We ran PBE on potassium magnesium arsenide (KMgAs) [P63/mmc] and found that its volume is 30 Å³/atom.
We ran r2SCAN+rVV10 on K2HgO2 [I4/mmm] and found that its volume is 21 Å³/atom. In experiments on K2HgO2 (I4/mmm), the volume is 21.42 Å³/atom (diffraction).
We ran r²SCAN on LiCaC2N [Cm] (without spin polarization) and found that its volume is 12 Å³/atom.
When V2WO8 [Cm] is calculated with r²SCAN, the volume is 13 Å³/atom.
When LiBC3 [Fmmm] is calculated with r²SCAN, the volume is 9 Å³/atom.
When Cr3Si-type Ta3Pt is calculated with r²SCAN, the volume is 17 Å³/atom.
When calcium copper iridium oxide (Ca2CuIrO6) [P-1] is calculated with r²SCAN, the volume is 12 Å³/atom.
When lutetium manganese iron oxide (LuMnFeO4) [P21/m] is calculated with r²SCAN, the volume is 12 Å³/atom.
When Mg2Zr5O12 [P1] (no spin) is calculated with PBE, the volume is 12 Å³/atom.
When intermetallic SrCd2 [P6/mmm] is calculated with r²SCAN, the volume is 30 Å³/atom. As measured, SrCd2 (Imma) has a volume of 28.46 Å³/atom (diffraction).
When CmRu2Si2 [I4/mmm] is calculated with r²SCAN, the volume is 17 Å³/atom.
We ran r2SCAN+rVV10 on cadmium gallium antimonide (Cd3GaSb3) [P21/c] and found that its volume is 30 Å³/atom.
When ScBS3 [P21] is calculated with r2SCANh, the volume is 20 Å³/atom.
When titanium vanadium aluminum carbide (Ti3VAl2C2) [P3m1] is calculated with r²SCAN, the volume is 13 Å³/atom.
When BaReO3Cl3 [R3] is calculated with r2SCAN+rVV10, the volume is 23 Å³/atom.
We ran r²SCAN on cesium copper hydride (CsCu2H3) [Cmcm] and found that its volume is 17 Å³/atom.